ZnGa4Se5 in P3m1, No. 156 by r2SCAN with independent particles and HSE06's gap, where absorption reaches 1 per μm -> optical absorption edge taken at α = 1 μm⁻¹ 1.67 eV
BaLa3LuSi3O13 in P63, temperature: 300 by Boltzmann equation in the hybrid HSE06 -> direction-averaged lattice thermal conductivity κ_lat at room temperature from the HSE06 phonon BTE 2.20 W/(m·K), lowest directional lattice thermal conductivity at room temperature from the Boltzmann transport equation with HSE06 2.13 W/(m·K), κL,max/κL,min at room temperature (HSE06, BTE) 1.10, mode-averaged phonon linewidth normalized by frequency at room temperature with the HSE06 hybrid functional 2.4 %, HSE06 BTE fraction of phonon thermal conductivity arising from intermode tunneling at room temperature 20.61 %
CdIn in P4/mmm, (201) surface by r2SCAN+rVV10 -> workfunction 4.0 eV
RhSbAs in P2_1/c, No. 14 by r2SCAN+rVV10 with the gap of HSE06, with independent particles -> imaginary refractive index k of the film at 365 nm 3.22, refractive index n of the film at 365 nm 4.06
Be2Al2O5 in Cm, No. 8 by DFT-r2SCAN -> average volume per atom 10 Å³/atom
Fe5Co3 in Im-3m, No. 229, (310) surface by DFT-r2SCAN -> surface energy γ 2.9 J/m^2
Ac2MgCd3Al4 in P-4m2, No. 115, spin-orbit: if heavy by the bands' velocities (r2SCAN, with PBEsol's spin-orbit correction) -> plasma frequency (r2SCAN, with any SOC correction) 4.12 eV
InGaAl5Sb6As in P1, No. 1 by r2SCAN with the gap of HSE06, with independent particles -> n_max at 1310 nm 3.38
Sn4O7F in Imm2, pair: F O by a learned potential, in random cells that it relaxed and DFT didn't -> ordering energy from a machine-learning potential, with cells relaxed by the potential rather than by DFT -15 meV per atom
Ba3Al2C3 in P-62m, No. 189 by vdW-DF3-opt2 -> total magnetic moment per atom 0.0 μB/atom
GaGePN4 in R3, No. 146 by fully quasi-harmonic phonons in HSE06 (with r2SCAN's k-mesh correction) -> average linear thermal expansion coefficient at room temperature (HSE06, full QHA) 1.6 ppm/K
Sc2FeCu in Fm-3m, (331) surface by DFT-r2SCAN -> workfunction 3.5 eV
Lu3Au3Bi4 in I-43d, No. 220 by r2SCAN+rVV10 -> average volume per atom 25 Å³/atom
Zn4ZrMo6N12 in P312 by r2SCANh -> total magnetic moment per atom 0.0 μB/atom
Sc6O5 in C2/m by DFT-r2SCAN -> theoretical density 4.37 g cm⁻³, decomposition energy (negative if stable) 72 meV per atom, E_coh 6.34 eV atom⁻¹, total density of states (TDOS) at EF 0.47 per eV per atom
ZnRh2O4 in Fd-3m, (311) surface by DFT-r2SCAN -> surface energy γ 1.9 J/m^2
Th4Ru7As6 in Im-3m by DFT-PBEsol -> theoretical density 11.55 g cm⁻³, decomposition energy (negative if stable) -37 meV per atom, total density of states (TDOS) at EF 0.36 per eV per atom
Tl3MnO4 in P6_3, No. 173 by r2SCAN+U -> bulk elastic modulus 11 GPa
PtTe in P-3m1, No. 164 by r2SCAN+D4 -> total magnetic moment per atom 0.0 μB/atom
Ba8In8O19 in Cm, No. 8, (001) surface by DFT-r2SCAN (remark: may be polar) -> surface energy γ 1.0 J/m^2
Nd4PdGa6Al6 in Im-3m, No. 229 by DFT-r2SCAN -> bulk elastic modulus 83 GPa
Sr2CuSi in R3m, No. 160 by r2SCAN+rVV10 -> theoretical density 3.53 g cm⁻³, decomposition energy (negative if stable) 19 meV per atom, E_coh 3.55 eV atom⁻¹, total density of states (TDOS) at EF 0.71 per eV per atom
CoNi in R-3m, No. 166 by DFT-r2SCAN -> E_form 0.0 eV atom⁻¹
cubic zirconium vanadate in Pa-3, No. 205 by DD-r2SCANH with spin-orbit coupling -> computed energy gap 5.2 eV; vs measured: optical gap 2.05 eV (ceramic, 298 K, UV-vis absorption)
B5As4P in I-4, temperature: 300 by Boltzmann equation in PET-MAD, on a structure that the potential relaxed and DFT didn't -> fractional contribution of the wave-like channel to κph at room temperature from the BTE using a machine-learning potential (MLP) 0.04 %, 4ph share of the total scattering rate of heat-carrying phonons at room temperature (phonon BTE with an ML potential) 7.4 %, Λ at κ_cum/κL = 0.5 (MLP-based phonon BTE, 300 K) 511.8 nm, lattice thermal conductivity along the a axis at room temperature from the Boltzmann transport equation with a machine learning interatomic potential 256.98 W/(m·K), κL along b at room temperature (BTE, MLIP) 256.98 W/(m·K), lattice thermal conductivity κL in the c direction at room temperature from the phonon BTE with a machine learning interatomic potential 260.47 W/(m·K)
Zn13Sb10 in C2, No. 5, temperature: 600, bands: hse06, doping: 19 by Boltzmann transport in two models of scattering (r2SCAN's bands fitted to HSE06's, with spin-orbit coupling) -> dual-sign Seebeck coefficient at 600 K 32 uV/K
ZrTaSiBO8 in I-4m2, No. 119 by DFT-r2SCAN -> average volume per atom 10 Å³/atom
Ga19P7Se13 in Cm, No. 8 by r2SCAN+rVV10 -> E_form -0.6 eV atom⁻¹
FeCrO3 in R32 by Boltzmann equation in the hybrid HSE06 -> HSE06 BTE fraction of phonon thermal conductivity arising from intermode tunneling at room temperature 1.93 %, HSE06 mean relative line width of the phonon modes at room temperature from the Peierls-Boltzmann equation 1.30 %
GaAl3N4 in Pmn21 by DFT-HSE06 -> computed minimum vertical gap between the valence and conduction bands 4.98 eV, computed energy gap including spin-orbit interaction 4.97 eV, theoretical density 4.04 g cm⁻³, decomposition energy (negative if stable) 2 meV per atom; vs measured: GaAl3N4 (alloy, P63mc): band gap 5.2 eV (film, doped, 295 K, photoluminescence)
WO3 (tungstic oxide) in P2_1/c, No. 14, (110) surface by DFT-r2SCAN (remark: perhaps lowered by a distortion) -> surface energy γ 0.6 J/m^2
HfTeS in C2/m, No. 12 by r2SCAN+rVV10 -> E_form -1.4 eV atom⁻¹